PBEsol predicts that Al2W2O7 (C2/m) (on the lattice of Al2Hf2O7) has a calculated E_gap of 0.00 eV.

HSE06 predicts that Hf2S2SeTe (Pm, No. 6) (Pm ordering, 40% unlike pairs) (remark: doubtful: a label or description may not fit the structure that was computed) has a calculated E_gap of 0.60 eV.

M11 gives ZnPb3SSe3 (Amm2, No. 38) a calculated E_gap of 5.27 eV.

PBEsol gives Sc3O4At (P4/mmm) a calculated E_gap of 1.01 eV.

HLE17 gives carbon diselenide (CSe2) (P42/mnm, No. 136) (at 1.5 GPa) a calculated E_gap of 2.10 eV.

HSE06 predicts that Ge3Si4C3 (Cm, No. 8) (+1% (100) biaxial strain) has a calculated E_gap of 0.00 eV.

evGW0@r2SCAN gives Cu2SrO2 (I41/amd, No. 141) a calculated E_gap of 2.69 eV. Experiment gives it an optical gap of 3.34 eV (at an unstated temperature, by spectroscopic ellipsometry, on a polycrystal).

mBEEF gives PbCdSn4S6 (P2/m) (at 6 GPa) a calculated E_gap of 0.00 eV.

HSE06 gives Hg4CdZnSe2Te4 (C2, No. 5) a calculated E_gap of 1.95 eV.

HSE06 predicts that TiO (P-62m) (-1.5% biaxial strain in the (0001) plane) has a calculated E_gap of 0.00 eV.

HSE06 gives SnZnY2O6 (C2/m, No. 12) a calculated E_gap of 4.26 eV.

HSE06 predicts that Ga8RuU2 (P4/mmm, No. 123) (remark: not the ground state) has a calculated E_gap of 0.00 eV.